{"compound": "GaIn3P4", "space_group": "P-43m, no. 215", "method": "PET-OMAD-S (machine-learned potential)", "G_VRH [GPa]": 32.28, "E_Hill [GPa]": 83.46, "largest normal-mode wavenumber at the simulation cell's Brillouin-zone center [cm-1]": 326.2, "mixing energy relative to InP and GaP in the F-43m structure [meV per atom]": 14.42, "Poisson's ratio (Hill)": 0.293, "Vickers hardness (empirical model) [GPa]": 4.874}
{"compound": "AlGaIn2Sb4", "space_group": "P-42m, no. 111", "method": "LDA", "G_VRH [GPa]": 26.42, "E_Hill [GPa]": 67.67, "single-crystal elastic constant C11 [GPa]": 76.03, "single-crystal elastic constant C12 [GPa]": 39.30, "single-crystal elastic constant C13 [GPa]": 39.23}
{"compound": "Hf2CO", "space_group": "R3m", "method": "SevenNet-0 (machine-learned potential)", "remark": "doubtful: it relaxed to a cell whose proportions differ from the given one's by over 8%", "G_VRH [GPa]": 31.40, "E_Hill [GPa]": 88.82, "single-crystal elastic constant C11 [GPa]": 237.1, "single-crystal elastic constant C12 [GPa]": 191.3, "single-crystal elastic constant C13 [GPa]": 127.5, "single-crystal elastic constant C33 [GPa]": 212.2}
{"compound": "cubic AsGa", "system": "+4.5% biaxial strain in the (001) plane", "method": "PBEsol", "G_VRH [GPa]": 39.26, "E_Hill [GPa]": 95.39, "strain energy per atom [meV per atom]": 27.82, "Poisson's ratio (Hill)": 0.215, "polycrystalline longitudinal sound velocity [km s⁻¹]": 4.621, "S-wave velocity of the polycrystalline material [km s⁻¹]": 2.784, "measured": "unstrained AsGa (F-43m): shear modulus 46.6 GPa, Young's modulus 119 GPa (single crystal), Poisson's ratio 0.244 (isotropic average of measured elastic constants), longitudinal speed of sound 5.24 km/s, transverse speed of sound 3.35 km/s (single crystal, 300 K, piezoelectrically active shear mode)"}
{"compound": "Al3As4Ga", "space_group": "R3m, no. 160", "method": "PET-OMAD-S (machine-learned potential)", "G_VRH [GPa]": 36.32, "E_Hill [GPa]": 92.19, "single-crystal elastic constant C11 [GPa]": 122.9, "single-crystal elastic constant C12 [GPa]": 42.68, "single-crystal elastic constant C13 [GPa]": 34.23, "single-crystal elastic constant C33 [GPa]": 130.5}
{"compound": "tetragonal GeO2", "system": "-2.4% biaxial strain in the (001) plane", "method": "PBEsol", "G_VRH [GPa]": 138.8, "E_Hill [GPa]": 356.4, "single-crystal elastic constant C11 [GPa]": 350.9, "single-crystal elastic constant C12 [GPa]": 241.0, "single-crystal elastic constant C13 [GPa]": 197.6, "measured": "unstrained GeO2 (P42/mnm): C12 188.2 GPa (single crystal, ultrasonics); unstrained GeO2 (rutile structure, P42/mnm): shear modulus 150.8 GPa (298 K, isotropic average), C11 337.2 GPa (298 K), C13 187.4 GPa (298 K); unstrained GeO2 (tetragonal, P42/mnm): Young's modulus 378 GPa"}
{"compound": "LiF", "space_group": "Fm-3m", "method": "LDA", "G_VRH [GPa]": 62.20, "E_Hill [GPa]": 150.6, "single-crystal elastic constant C11 [GPa]": 159.2, "single-crystal elastic constant C12 [GPa]": 50.57, "single-crystal elastic constant C44 [GPa]": 68.11, "largest normal-mode wavenumber at the simulation cell's Brillouin-zone center [cm-1]": 486.3, "measured": "shear modulus 51.5 GPa (isotropic-solid value), Young's modulus 91 GPa, C11 112 GPa (293 K), C12 48 GPa (single crystal), C44 65 GPa (rocksalt, low-temperature limit)"}
{"compound": "diamond cubic Si", "space_group": "Fd-3m", "method": "PBEsol", "G_VRH [GPa]": 61.62, "E_Hill [GPa]": 151.7, "single-crystal elastic constant C11 [GPa]": 156.7, "single-crystal elastic constant C12 [GPa]": 62.41, "single-crystal elastic constant C44 [GPa]": 73.70, "measured": "shear modulus 66.2 GPa, Young's modulus 163 GPa (single crystal, listed for {111} crack plane), C11 165.6 GPa (cubic, single crystal), C12 63.9 GPa (diamond, 300 K), C44 79.59 GPa (diamond cubic, single crystal)"}